Computed values

When AlN (P63mc) is measured, the ionisation energy is 9.5 eV (air-exposed epitaxial film, unchanged after sputter and anneal, synchrotron ARUPS). When a (110)-oriented AlN surface (F-43m, cubic) (10.9 Å thick) is calculated with PBE0@PBE, the ionization potential is 6.91 eV.

We ran RPBE on a (100)-oriented film of Ga2O3 (thickness ≈ 12 Å, Al substituted for the outermost Ga) and found that its ionization potential is 6.65 eV.

We ran PBE on a 2D sheet of Bi4Te3S3 and found that its ionization potential is 5.54 eV.

In the lab, PbS (Fm-3m) shows an ionisation energy of 5 eV (photoemission threshold). When the (110) surface of galena (PbS) (Fm-3m) (8.5 Å film) is calculated with WC, the ionization potential is 4.57 eV.

When a 2D sheet of WMoS2Te2 (Cm, monoclinic) (1L nanosheet) is calculated with LDA, the ionization potential is 5.32 eV.

We ran PBE on an indium-for-gallium substitution in a sheet of NiGa2S4 (site fraction 1/8) (remark: not the ground state) and found that its ionization potential is 4.52 eV.

We ran PBE+D3 on a (10-10)-oriented InAlO3 surface (P63/mmc, hexagonal) (5.6 Å thick) and found that its ionization potential is 6.00 eV.

When a (010)-oriented film of PbCO3 (thickness ≈ 8 Å, S substituted for the outermost O) is calculated with WC, the ionization potential is 5.62 eV.

We ran HSE06 on a (100)-oriented Li3Cl2I surface (I4/mmm, tetragonal) (9.7 Å thick) (remark: doubtful: the cell's symmetry or starting geometry may have kept it from a lower structure) and found that its ionization potential is 5.62 eV.

We ran PBEsol on a (0001)-oriented beta-Ge3N4 surface (4.6 Å thick) and found that its ionization potential is 6.14 eV.

We ran r2SCAN+D3(BJ) on a 2D sheet of SnGeBi4Se8 (Cm, monoclinic) (1L nanosheet) (remark: doubtful) and found that its ionization potential is 5.79 eV.

We ran r2SCAN on a (110)-oriented Mg2SSe surface (P4/mmm, tetragonal) (8.0 Å thick) and found that its ionization potential is 5.74 eV.

We ran r2SCAN on a 2D sheet of BN (P-6m2, hexagonal) (4-layer) (remark: doubtful) and found that its ionization potential is 6.11 eV.

In the lab, WS2 (R3m) shows an ionisation energy of 5.74 eV (film, 1 layer). We ran PBE on a 2D sheet of 3R-WS2 (R3m, rhombohedral) (1L nanosheet) and found that its ionization potential is 5.68 eV.

In experiments on SiO2 (amorphous), the ionisation energy is 9.4 eV. When a (100) slab of stishovite (SiO2) (P42/mnm, tetragonal) (4.2 Å thick) is calculated with RPBE, the ionization potential is 8.77 eV.

We ran PBEsol on a (100)-oriented LaAgOS surface (P4/nmm, tetragonal) (4.1 Å thick) and found that its ionization potential is 4.69 eV.